Computed values

| crystal | space group | method | bulk modulus B_0 [GPa] | measured |
|---|---|---|---|---|
| Al6P5N | P31m, trigonal | PET-OMAD-S (machine-learned potential) | 94 | - |
| zirconium titanium platinum silicide (ZrTi2PtSi4) | Pm, monoclinic | PET-OMat-S (machine-learned potential) | 137 | - |
| Li2In3Sn2Pb intermetallic | Pmmm, orthorhombic | PET-MAD-S 1.6 (machine-learned potential) | 41 | - |
| HfSiTe | P4/nmm | PBE+D3(BJ) | 58 | - |
| bct Si | I4/mmm, tetragonal | PET-OMAD-S (machine-learned potential) | 83 | Si (diamond, Fd-3m): bulk modulus 99 GPa |
| Ni | - | LDA | 253 | bulk modulus 187.6 GPa (0 K) |
| half-Heusler YNiSb | - | PBEsol | 101 | - |
| BAlAsSb | P3m1, trigonal | PBE | 77 | - |